First-principles data

## BaCd2Sb (P4mm, no. 99), using the BaIn2Sb cell parameters
HSE06 hybrid DFT results
electronic DOS in a window of about ±0.2 eV centered on the Fermi energy: 0.430 states/eV per atom
average Fermi velocity: 5.174 10⁵ m/s

## Al5Sn (Cmmm, no. 65)
r2SCAN meta-GGA results
electronic DOS in a window of about ±0.2 eV centered on the Fermi energy: 0.395 states/eV per atom
Drude ħω_p (rms average over x, y and z): 11.40 eV
ρ × λ (directional average): 5.876 10⁻¹⁶ Ω m²

## LuNi2B2C (lutetium nickel borocarbide) (I4/mmm, no. 139)
HSE06 hybrid DFT results
electronic DOS in a window of about ±0.2 eV centered on the Fermi energy: 0.383 states/eV per atom

## Ti2TaGeSi5 (C2, no. 5)
HSE06 hybrid DFT results
electronic DOS in a window of about ±0.2 eV centered on the Fermi energy: 0.231 states/eV per atom

## Ti5Mo (P4/mmm, no. 123)
r2SCAN meta-GGA results
electronic DOS in a window of about ±0.2 eV centered on the Fermi energy: 1.780 states/eV per atom
Drude ħω_p (rms average over x, y and z): 4.862 eV
in-plane Drude plasma frequency: 5.540 eV
Drude ħω_p (c-axis component): 3.088 eV
ρ × λ (directional average): 6.498 10⁻¹⁶ Ω m²
product of resistivity and electron mean free path in the ab plane: 4.993 10⁻¹⁶ Ω m²

## Si4GeSn3 (R3m, no. 160), +2% (0001) biaxial strain
DFT-LDA results
electronic DOS in a window of about ±0.2 eV centered on the Fermi energy: 0.150 states/eV per atom

## LaTiPt2Ga (I-4m2, no. 119)
DFT-LDA results
electronic DOS in a window of about ±0.2 eV centered on the Fermi energy: 0.935 states/eV per atom

## Sc3Zn2Al (P-3m1, no. 164)
DFT (PBEsol) results
electronic DOS in a window of about ±0.2 eV centered on the Fermi energy: 0.793 states/eV per atom
G_VRH: 48.11 GPa
Young's modulus (Voigt–Reuss–Hill average): 120.8 GPa
elastic stiffness constant C11: 168.2 GPa
elastic stiffness constant C12: 49.40 GPa
elastic stiffness constant C13: 28.17 GPa

## WMo2Mn (F-43m, no. 216)
MS2 results
electronic DOS in a window of about ±0.2 eV centered on the Fermi energy: 0.778 states/eV per atom
average Fermi velocity: 3.502 10⁵ m/s

## Ca3Ir2Au (P4/mmm)
DFT-LDA results
remark: doubtful
electronic DOS in a window of about ±0.2 eV centered on the Fermi energy: 0.339 states/eV per atom

## Co (R-3m)
DFT (PBEsol) results
electronic DOS in a window of about ±0.2 eV centered on the Fermi energy: 0.938 states/eV per atom
average Fermi velocity: 3.322 10⁵ m/s
electron spin polarization in an energy window around EF: -65.92 %
highest spin magnetic moment among all atomic sites: 1.616 μ_B
measured: Co (P63/mmc): ordered moment 1.71 μB (powder, for Co)

## Pb2CGe (R3m, no. 160)
mBEEF results
electronic DOS in a window of about ±0.2 eV centered on the Fermi energy: 0.225 states/eV per atom

## Mg3Zr2 (R-3m, no. 166)
LDA (VWN) results
electronic DOS in a window of about ±0.2 eV centered on the Fermi energy: 0.807 states/eV per atom

## SnPb5Si2 (I-4, no. 82)
r2SCAN+SOC results
electronic DOS in a window of about ±0.2 eV centered on the Fermi energy: 0.131 states/eV per atom

## Ru7Pd (Im-3m, no. 229)
DFT-LDA results
electronic DOS in a window of about ±0.2 eV centered on the Fermi energy: 2.011 states/eV per atom

## PdCu6Ge (P-6m2, no. 187)
DFT (PBEsol) results
electronic DOS in a window of about ±0.2 eV centered on the Fermi energy: 0.279 states/eV per atom
G_VRH: 50.57 GPa
Young's modulus (Voigt–Reuss–Hill average): 137.6 GPa
elastic stiffness constant C11: 234.0 GPa
elastic stiffness constant C12: 139.6 GPa
elastic stiffness constant C13: 115.0 GPa

## MgScSe2 (R-3m, no. 166)
vdW-DF3-opt2 results
electronic DOS in a window of about ±0.2 eV centered on the Fermi energy: 0.558 states/eV per atom
average Fermi velocity: 3.621 10⁵ m/s

## Cr3Al (Pm-3n)
DFT-LDA results
electronic DOS in a window of about ±0.2 eV centered on the Fermi energy: 0.706 states/eV per atom

## AuPd3 (Pmm2)
HSE06 hybrid DFT results
electronic DOS in a window of about ±0.2 eV centered on the Fermi energy: 0.941 states/eV per atom
average Fermi velocity: 3.380 10⁵ m/s

## Pt7Ga (Fm-3m)
r2SCAN+SOC results
remark: doubtful
electronic DOS in a window of about ±0.2 eV centered on the Fermi energy: 1.052 states/eV per atom

## Fe2RuGa3 (P4/mmm, no. 123)
DFT (PBEsol) results
electronic DOS in a window of about ±0.2 eV centered on the Fermi energy: 0.986 states/eV per atom
electron spin polarization in an energy window around EF: -54.69 %
G_VRH: 89.45 GPa
Young's modulus (Voigt–Reuss–Hill average): 232.5 GPa
elastic stiffness constant C11: 257.8 GPa
elastic stiffness constant C12: 135.2 GPa

## Au2GeSe3 (Imm2)
r2SCAN meta-GGA results
electronic DOS in a window of about ±0.2 eV centered on the Fermi energy: 0.259 states/eV per atom

## Hf2ZnCd (P4/mmm), on the lattice of Hf2ZnIn
rev-vdW-DF2 results
electronic DOS in a window of about ±0.2 eV centered on the Fermi energy: 0.942 states/eV per atom
average Fermi velocity: 3.765 10⁵ m/s

## BaMgCu2P2 (P-3m1, no. 164)
DFT (PBEsol) results
electronic DOS in a window of about ±0.2 eV centered on the Fermi energy: 0.108 states/eV per atom
G_VRH: 44.54 GPa
Young's modulus (Voigt–Reuss–Hill average): 112.7 GPa
elastic stiffness constant C11: 177.5 GPa
elastic stiffness constant C12: 47.88 GPa
elastic stiffness constant C13: 50.93 GPa

## AlSb (P63/mmc)
HSE06 hybrid DFT results
electronic DOS in a window of about ±0.2 eV centered on the Fermi energy: 0.273 states/eV per atom
average Fermi velocity: 8.568 10⁵ m/s

## Nb2MoRu4Rh (P4/mmm, no. 123)
HSE06 hybrid DFT results
electronic DOS in a window of about ±0.2 eV centered on the Fermi energy: 0.752 states/eV per atom

## SrAg2Sn3 (P6/mmm, no. 191)
HSEsol results
electronic DOS in a window of about ±0.2 eV centered on the Fermi energy: 0.259 states/eV per atom
G_VRH: 18.98 GPa
Young's modulus (Voigt–Reuss–Hill average): 51.41 GPa
elastic stiffness constant C11: 98.09 GPa
elastic stiffness constant C12: 38.29 GPa
elastic stiffness constant C13: 32.62 GPa

## NiAs-type scandium monotelluride, uniaxially strained by +1.5% along [11-20]
HSE06 hybrid DFT results
electronic DOS in a window of about ±0.2 eV centered on the Fermi energy: 0.515 states/eV per atom

## LaCu2AsP (I4mm, no. 107)
DFT (PBEsol) results
electronic DOS in a window of about ±0.2 eV centered on the Fermi energy: 0.337 states/eV per atom
G_VRH: 46.29 GPa
Young's modulus (Voigt–Reuss–Hill average): 121.2 GPa
elastic stiffness constant C11: 199.4 GPa
elastic stiffness constant C12: 49.02 GPa
elastic stiffness constant C13: 82.88 GPa

## Sr3Ga2SnSi (Imm2, no. 44), [001]–[100] shear strain: +2.25%
r2SCAN meta-GGA results
electronic DOS in a window of about ±0.2 eV centered on the Fermi energy: 0.277 states/eV per atom
energy relative to the unstrained structure: 1.425 meV atom⁻¹
stress in shear: 0.696 GPa

## CdI2-type palladium ditelluride
rVV10 results
electronic DOS in a window of about ±0.2 eV centered on the Fermi energy: 0.510 states/eV per atom
average Fermi velocity: 6.432 10⁵ m/s

## Nb2PtAl3 (P3m1, no. 156)
r2SCAN+SOC results
electronic DOS in a window of about ±0.2 eV centered on the Fermi energy: 0.682 states/eV per atom